We ran rev-vdW-DF2 on α-TiCl3 (R-3) and found that its magnetization M is 0.25 μB per atom. When C49 titanium disilicide (Cmcm) is calculated with PBEsol, the lattice parameter along the a axis is 3.518 Å, the lattice constant b is 13.35 Å, the unit-cell edge length c is 3.556 Å, the D_calc is 4.139 g/cm3, the mean distance to the closest neighbouring atom is 2.486 Å and the min. Si–1NN distance is 2.393 Å. As measured, it has a density of 3.85 g/cm³ (C49, X-ray). As measured, TiSi2 (Cmcm) has a = 3.55, b = 13.49, c = 3.55 Å (film, X-ray diffraction, on the paper's own axes).